Within r2SCAN, tetragonal Na2SrAl2SiO4(PO4)2 in I41/acd is found to have a cell volume per atom of 10.3 Å³ per atom.

Within r2SCAN, orthorhombic lead hafnium oxide in Pnma is found to have a cell volume per atom of 15.0 Å³ per atom. When PbHfO3 (Pbam) is measured, the volume is 14.10 Å³/atom (100 K, diffraction).

rhombohedral AlRhO3 in R3c was studied in HSE06, where its cell volume per atom equals 9.5 Å³ per atom.

tetragonal Fe2Al2N in P-4m2 was studied in r2SCAN, where its cell volume per atom equals 12.1 Å³ per atom.

Within r²SCAN+rVV10, rhombohedral LiSn2Te3 in R-3m is found to have a cell volume per atom of 29.7 Å³ per atom.

BaBi2Se4 in R-3m was studied in r²SCAN+rVV10, where its cell volume per atom equals 30.9 Å³ per atom.

Within r2SCAN, rhombohedral Lu3YO6 in R3 is found to have a cell volume per atom of 13.8 Å³ per atom.

W2Be3Si in R-3m was studied in r2SCAN, where its cell volume per atom equals 10.9 Å³ per atom.

rhombohedral PdZr7W16O64 in R3 was studied in r2SCAN, where its cell volume per atom equals 17.4 Å³ per atom.

orthorhombic CuZn5S5Br in Pmc21 was studied in r²SCAN+rVV10, where its cell volume per atom equals 19.9 Å³ per atom.

La11LuZn11GeSi12 in P-6m2 was studied in r2SCAN, where its cell volume per atom equals 22.2 Å³ per atom.

tetragonal CsTi2Ir8Sb2 in P4/mmm was studied in r2SCAN, where its cell volume per atom equals 19.4 Å³ per atom.

Within vdW-DF3-opt2, ScSCl in Pmmn is found to have a cell volume per atom of 22.7 Å³ per atom.

Within r²SCAN+rVV10, monoclinic Be8BPO6N4 in P21 is found to have a cell volume per atom of 7.0 Å³ per atom.

NiAs-type titanium monoantimonide was studied in r²SCAN+rVV10, where its cell volume per atom equals 21.8 Å³ per atom. Measurements on it find a volume of 22.91 Å³/atom (diffraction).

orthorhombic Cs2La3BiTe4 in Immm was studied in r²SCAN+rVV10, where its cell volume per atom equals 41.4 Å³ per atom.

Within r2SCAN, orthorhombic Ni3Pt6AuB in Cmcm is found to have a cell volume per atom of 13.9 Å³ per atom.

tetragonal Ni2VPb in I4/mmm was studied in r2SCAN, where its cell volume per atom equals 16.9 Å³ per atom.

orthorhombic Sc2OsSi2 in Pbam (NM calculation) was studied in r2SCAN, where its cell volume per atom equals 16.6 Å³ per atom.

trigonal Sc2HfN in P3m1 was studied in r2SCAN, where its cell volume per atom equals 17.4 Å³ per atom.

Within r²SCAN+rVV10, tetragonal LiN4 in I41/amd is found to have a cell volume per atom of 11.8 Å³ per atom.

tetragonal CdBeTe2 in P-4m2 was studied in r²SCAN+rVV10, where its cell volume per atom equals 28.1 Å³ per atom.

hexagonal Ni3Ga2Ge in P-6m2 was studied in r2SCAN, where its cell volume per atom equals 13.8 Å³ per atom.

rhombohedral SrBiO3 in R-3 was studied in r2SCAN, where its cell volume per atom equals 15.7 Å³ per atom. Experiment gives SrBiO3 (P21/c) a volume of 15.38 Å³/atom (diffraction).

monoclinic CuBeGaSe3 in Cm was studied in HSE06, where its cell volume per atom equals 20.3 Å³ per atom.

ZrTaIr2SnSb in P-4m2 was studied in r2SCAN, where its cell volume per atom equals 20.5 Å³ per atom.

tetragonal Ti2Ru2Rh2Ga3 in I4/mmm was studied in r2SCAN, where its cell volume per atom equals 14.2 Å³ per atom.

orthorhombic diiron nitride in Pnnm was studied in r2SCAN, where its cell volume per atom equals 10.0 Å³ per atom. In the lab, Fe2N (P-31m) shows a volume of 9.75 Å³/atom (diffraction).

monoclinic magnesium dimolybdate in C2/c was studied in r2SCAN, where its cell volume per atom equals 20.7 Å³ per atom. When MgMo2O7 (P21/c) is measured, the volume is 15.68 Å³/atom (diffraction).

triclinic TlDy15O23(O2) in P1 was studied in r2SCAN, where its cell volume per atom equals 14.7 Å³ per atom.

orthorhombic CaAu in Pnma was studied in r2SCAN, where its cell volume per atom equals 25.1 Å³ per atom.

tetragonal Ca15Ru(O2)16 in I4/mmm was studied in r2SCAN, where its cell volume per atom equals 12.0 Å³ per atom.